crystal	space group	case	theory	remark	result	measured
Ag4SSe3Te4Y4	Pm	-	MACE-MPA-0 (machine-learned potential)	-	transverse speed of sound in a polycrystal 1.546 km/s; elastic Debye temperature 172.2 K	-
TiMoSn	I4/mmm	neutral Mo-on-Ti antisite, 30-atom cell	LDA	-	density of states within about 0.4 eV of the Fermi level 0.800 states/eV per atom	-
BaSiSe3	C2/m	(001) surface, 21.3 Å film	vdW-DF3-opt1	-	electron affinity 2.86 eV	-
(110) Mg3Ni4Ti surface	P4/mmm	10.5-Å-thick slab	PET-OMat-S (machine-learned potential)	-	surface energy 1.37 J/m2	-
N6ScY5	C2/m	silicon incorporated on the nitrogen sublattice (site 2 of 2), on 1 of 24 sublattice sites	r²SCAN	-	substitution energy 6.33 eV	-
Sc2IrInO8	Cmmm	neutral Sc vacancy, 24-atom cell, from the pure elements	LDA	doubtful: it includes the strain energy of another functional's geometry	formation energy 13.49 eV	-
Nb14PtRu	Cmmm	neutral hydrogen interstitial, supercell size: 32 atoms, reference: pure elements	GGA-PBEsol	-	formation energy -0.44 eV	-
PtRhScZn	F-43m	neutral rhodium on the platinum site, supercell size: 32 atoms, reference: pure elements	r²SCAN	-	formation energy 0.15 eV	-
KGeF3	P21/m	-	GGA-PBEsol	-	theoretical band gap 3.54 eV	-
Ba2GaSe	Cmcm	-	r²SCAN	-	density of states within about 0.2 eV of the Fermi level 0.635 states/eV per atom	-
MgTiAu4	-	(010) film, about 9 Å thick ({001} on the underlying tetragonal axes), with Hg for the outermost Au	vdW-DF-cx	-	density of states within about 0.2 eV of the Fermi level 0.803 states/eV per atom	-
(001) Al2As2GaP surface	Immm	5.7-Å-thick slab	r²SCAN	-	work function 4.82 eV	-
(100) Ag2Cl3Na surface	I4/mmm	5.8-Å-thick slab	HSE	-	theoretical smallest direct gap 2.957 eV	-
CaPdGe	P21/c	(010) surface, 8.6 Å film	HSE	-	work function 3.45 eV	-
CsRhSSe	R3m	-	r²SCAN	doubtful	hole mass (harmonic mean over directions) 1.013 m_e	-
(100) BaPd2Sn2 surface	P4/nmm	7.1-Å-thick slab	HISS+SOC	-	density of states within about 0.2 eV of the Fermi level 0.582 states/eV per atom	-
(10-10) HfMnSb2 surface	P-3m1	3.4-Å-thick slab	GGA-PBEsol	-	density of states within about 0.2 eV of the Fermi level 0.766 states/eV per atom; spin polarisation near the Fermi level -7.71 %; largest spin moment on one atom 3.533 μB	-
(11-20) Al3CuNi surface	R3m	8.3-Å-thick slab	mBEEF	-	work function 4.43 eV	-
BiInO3 (bismuth indate)	Pnma	-	HSE	-	volume 13.7 Å³/atom	volume = 13.99 Å³/atom (diffraction)
(010) Pt5Rh6Ta surface	Cmmm	17.4-Å-thick slab	LDA	-	work function 5.32 eV	-
(110) zinc-blende indium(III) phosphide surface	-	14.5-Å-thick slab	HSE12s	-	theoretical smallest direct gap 1.753 eV	bulk InP (sphalerite, F-43m): band gap = 1.35 eV (at Γ)
Cu12IrNi	P-1	-	MACE-MPA-0 (machine-learned potential)	-	transverse speed of sound in a polycrystal 2.296 km/s; elastic Debye temperature 333.8 K	-
PbO2 (lead(IV) oxide)	Pnma	tin incorporated on the lead sublattice, on 1 of 8 sublattice sites	r²SCAN	-	density of states within about 0.4 eV of the Fermi level 0.448 states/eV per atom	-
PdF4 (palladium(IV) fluoride)	I41md	gold incorporated on the palladium sublattice, on 1 of 8 sublattice sites	WC	-	net spin moment of the cell 1 μB; largest spin moment on one atom 0.282 μB	-